Computed values

We ran DFT-PBEsol on Ba2Ti2Fe2As4O (space group I4/mmm) (+3.6% biaxial strain in the (001) plane) (remark: doubtful) and found that its DOS within ~0.4 eV of EF is 0.765 states/eV per atom.
We ran DFT-PBEsol on Ca2RuO4 (space group Cmce) (+1.5% uniaxial strain along [010], other dimensions held) and found that its DOS within ~0.4 eV of EF is 0.424 states/eV per atom, its spin polarisation of the electronic states near the Fermi level is -11.33 %, its maximum local spin moment is 0.876 Bohr magnetons, its energy relative to the unstrained structure is 1.467 meV per atom and its σ_uniaxial (tensile > 0) is 2.968 GPa. As measured, unstrained Ca2RuO4 (S-Pbca (insulating)) has an ordered moment of 1.3 μB (for Ru, neutron powder diffraction).
When Ta2Si4CGe5 (space group P3m1) is calculated with DFT-PBE, the DOS within ~0.4 eV of EF is 0.561 states/eV per atom.
When Y2Ni12As7 (space group P-6) (+2% biaxial strain in the (0001) plane) is calculated with DFT-r2SCAN, the DOS within ~0.4 eV of EF is 0.602 states/eV per atom.
When TiMoP (space group Pmn2_1) (+2.4% biaxial strain in the (001) plane) is calculated with optB86b-vdW, the DOS within ~0.4 eV of EF is 0.599 states/eV per atom.
We ran DFT-PBE on SrCaNi5Zn5 (space group Cmm2) (-3% uniaxial strain along [100]) and found that its DOS within ~0.4 eV of EF is 0.566 states/eV per atom, its energy relative to the unstrained structure is 5.001 meV per atom and its σ_uniaxial (tensile > 0) is -3.222 GPa.
When HfNb3N4 (space group C2/c) is calculated with PW91, the DOS within ~0.4 eV of EF is 0.308 states/eV per atom.
When CoNiSi4 (space group C2/m) (-4.5% biaxial strain in the (010) plane, other dimensions held) is calculated with DFT-PBE, the DOS within ~0.4 eV of EF is 0.171 states/eV per atom and the average of the two in-plane principal stresses (tension taken as positive) is -23.06 GPa.
We ran LAK on HfMn2 (space group P6_3/mmc) (+2% biaxial strain in the (11-20) plane, other dimensions held) and found that its DOS within ~0.4 eV of EF is 1.131 states/eV per atom.
When W3VO8 (space group C2/m) (on the lattice of Ti3VO8) is calculated with DFT-PBEsol, the DOS within ~0.4 eV of EF is 0.632 states/eV per atom.
When Nb3Si (space group P42/n) (on the lattice of Zr3Si) is calculated with r²SCAN+SOC, the DOS within ~0.4 eV of EF is 0.805 states/eV per atom.
We ran DFT-PBE on WTiV2O8 (space group P2/m) and found that its DOS within ~0.4 eV of EF is 0.465 states/eV per atom, its spin polarisation of the electronic states near the Fermi level is 78.42 % and its maximum local spin moment is 1.391 Bohr magnetons.
When Nb4C3Si MAX phase (-1% uniaxial strain along [0001]) is calculated with DFT-r2SCAN (remark: doubtful), the DOS within ~0.4 eV of EF is 0.366 states/eV per atom and the energy relative to the unstrained structure is 1.078 meV per atom.
When RuIr2NbO8 (space group Cmm2) is calculated with vdW-DF-cx, the DOS within ~0.4 eV of EF is 0.440 states/eV per atom and the maximum local spin moment is 0.000 Bohr magnetons.
When LaOs4Sb12 (space group Im-3) is calculated with LDA (VWN) (remark: doubtful), the DOS within ~0.4 eV of EF is 0.321 states/eV per atom.
We ran PW91 on MnN (space group I4/mmm) and found that its DOS within ~0.4 eV of EF is 0.508 states/eV per atom and its maximum local spin moment is 2.872 Bohr magnetons. In experiments on MnN (theta-MnN, tetragonally distorted NaCl type, I4/mmm), the ordered moment is 3.3 μB (for Mn, 300 K, neutron powder diffraction).